[SevenNet-0 (machine-learned potential)] Mg8As4BrCl3 (space group R-3m): elastic constant C11 = 67.28 GPa, elastic constant C12 = 51.99 GPa, elastic constant C13 = 22.17 GPa, elastic constant C33 = 80.45 GPa, elastic constant C44 = -7.47 GPa, max. Γ phonon freq. (computed cell) = 255.5 cm⁻¹
[DFT-PBE] Cd₂SeTe (space group No. 156), (11-20) face, t_film = 4.4 Å: specific surface energy = 0.21 J m⁻²
[CHGNet 0.3.0 (machine-learned potential)] germanium diselenide (space group No. 205), (110) face, t_film = 7.2 Å: specific surface energy = 0.07 J m⁻²
[DFT-PBE] Ge₃Si (space group No. 156), Mn atom occupying a Si lattice site (Mn_{Si}), on 1 of 9 sublattice sites: lattice parameter a = 4.008 Å, lattice constant c = 6.616 Å, ⟨d⟩ from the doped site to its 4 NNs = 2.454 Å, relative change in mean atomic volume = 0.170 %
[DFT-PBEsol] MgCoO₂ (space group No. 7): maximum spin magnetic moment on a single atom = 2.113 μB
[DFT (LDA)] lithium oxide (space group No. 225): mean high-frequency relative permittivity = 2.929, polarization-averaged long-wavelength refractive index = 1.711, Δn (n_e − n_o) = 0.000 [experiment: electronic permittivity = 2.68 (infrared reflectivity), refractive index = 1.64 (at 590 nm)]
[DFT-PBE] Pd₂TeSe₃, nanosheet: lattice parameter a = 5.821 Å, lattice constant b = 6.027 Å, mean nearest-neighbour (NN) spacing = 2.477 Å, vertical height h between the lowest and highest atoms = 1.711 Å, avg. distance from Se to its 3 NNs = 2.476 Å
[DFT-PBE] rutile HfO2 (space group P42/mnm), (001) surface, 8.0 Å film: ionization energy = 5.21 eV
[MACE-MPA-0 (machine-learned potential)] B2 YRh (space group No. 221), (110) face, t_film = 7.2 Å: specific surface energy = 1.12 J m⁻²
[DFT-PBEsol] CuBi₂ (space group No. 140), (101) face, t_film = 11.0 Å: mean nearest-neighbour (NN) spacing = 2.729 Å, slab thickness d between the centres of the outermost atoms = 9.190 Å, minimum distance between any two atoms = 2.578 Å
[DFT-PBE] Cd2PCl (space group R3m), neutral Cl vacancy, 28-atom cell: theoretical largest E_g near the Fermi energy = 0.500 eV, theoretical highest occupied to lowest unoccupied eigenvalue gap = 0.000 eV
[PET-OMat-S (machine-learned potential)] FeSn2 (space group I4/mcm), (101) surface, 8.1 Å film (remark: not the ground state): specific surface energy = 0.71 J m⁻²
[hybrid DFT (HSE06)] WSTe (space group R3m), sheet, 1 layer: theoretical band gap = 1.83 eV
[HSE06@PBE] Ga2TeSe (space group P-3m1), sheet, 1 layer (remark: doubtful): ionization energy = 5.77 eV
[DFT-PBEsol] MgGeN2 (space group P3m1), (11-20) surface, 11.2 Å film: theoretical lowest direct band-gap energy E_dir = 0.655 eV [experiment: MgGeN2 (Pna21): band gap = 4.28 eV (film, optical transmittance)]
[DFT (LDA)] CrGe₂S₃ (space group No. 71): electronic density of states near the Fermi level (within about 0.4 eV) = 0.270 states/eV per atom, spin polarisation of the electronic states near the Fermi level = 90.54 %, maximum spin magnetic moment on a single atom = 3.881 μB